Computed values

| Formula | Symmetry | lab value | Method | Result |
|---|---|---|---|---|
| Rb2Pt3Se4 | Fddd | - | r2SCAN+rVV10 | formation energy -0.77 eV atom⁻¹ |
| ramsdellite TiO2 | Pnma | TiO2 (phase not stated): band gap = 3.0 eV (bulk) | HSE06 | calculated E_gap 4.13 eV |
| güggenite (Cu₂MgO₃) | - | volume = 9.94 Å³/atom (diffraction) | r2SCAN | V/N 10.0 Å³/atom |
| Ba2Fe2O5 | C2 | - | r2SCAN | total magnetic moment per atom 0.00 μB/atom |
| Lu2Mn3Se6 | C222 | - | r2SCAN+rVV10 | formation energy -1.35 eV atom⁻¹ |
| Li2BeH4 | I41/a | - | a fit to the RPA's screening (on r2SCAN's bands) | inverse screening length 1.14 Å⁻¹ |
| Li₂HfCl₄F₂ | I4/mmm | - | r2SCAN+rVV10 | calculated E_gap 3.27 eV |
| Ba₂PbI₃F₃ | P4/nmm | - | r2SCAN+rVV10 | formation energy -2.71 eV atom⁻¹ |